DFT results

| Crystal | Symmetry | Theory | Result | observed |
|---|---|---|---|---|
| palladium | No. 225 | r²SCAN0 | mean atomic volume 14.8 Å3/atom | volume 14.75 Å³/atom (diffraction) |
| spinel zinc gallate | No. 227 | r²SCAN | highest Γ phonon frequency (with NAC) 709 cm^-1 | - |